Crystal, Space group, System, experimental value, Method, Result
red copper oxide (Cu2O), Pn-3m, +1.5% uniaxial strain along [111], unstrained Cu2O (Pn-3m): volume = 12.96 Å³/atom (diffraction), rigid-ion Morse (force field), volume per atom 13.0 Å³ per atom
Cd4SSe2Te, Pm, +0.75% biaxial strain in the (010) plane, -, DFT (PBEsol), maximum distance from Te to its first-shell neighbors 2.803 angstrom; strain along the (010) plane normal -0.776 %